C8H6BrN (P-1): calculated and measured properties

Volume. In the lab it is 12.22 Å³/atom (296 K, diffraction). Calculations give 11.44 Å³/atom with r2SCAN+D3(BJ), 11.3 Å³/atom with r2SCAN+rVV10, 11.92 Å³/atom with HSE06+D3, 10.84 Å³/atom with PET-OMAD-S+D3(BJ) (machine-learned potential) and 11.33 Å³/atom with rVV10.